First-principles data

crystal & space group & system & functional & remark & result & observed \\
\hline
wolframite-type MgWO4 & P2/c & Ir substituting for W, 1 in 8 & BLYP & doubtful & computed largest energy gap near the Fermi level 1.264 eV & MgWO4 (P2/c): optical gap = 4.17 eV (at an unstated temperature, by ultraviolet–visible spectroscopy, on a sample made by solid-state reaction) \\
tetragonal FeIr2Pt & I-4m2, #119 & (100) face, 5.7-Å-thick slab & HISS & - & computed energy band gap 0.00 eV & - \\
Ba4HfSn2RuO12 & R-3m & - & r²SCAN & doubtful & average electron effective mass 4.56 mₑ & - \\
orthorhombic ZrSb & Cmcm, #63 & neutral V_{Sb} (9-fold site), 36-atom supercell, Sb-rich conditions & LDA & doubtful: it includes the strain energy of another functional's geometry & formation energy 3.31 eV & - \\
monoclinic Zn2PbSnTe4 & P2/m, #10 & - & PET-OMAD-S (machine-learned potential) & - & elastic Debye temperature θD 174.4 K & - \\
trigonal Ba2SrS3 & P-3m1, #164 & (10-10) face, 3.8-Å-thick slab & LDA & doubtful: it includes the strain energy of another functional's geometry & surface formation energy 0.83 J m-2 & - \\
rhombohedral MgSn4Te5 & R-3m, #166 & (11-20) face, 8.8-Å-thick slab & revTPSS & - & ionisation energy 4.82 eV & - \\
tetragonal V2Mn3Al & P4/mmm, #123 & Re_{Mn} (next to 6 Mn and 8 V), 1 of 12 replaced & SevenNet-l3i5 (machine-learned potential) & - & ΔE_sub 0.12 eV & - \\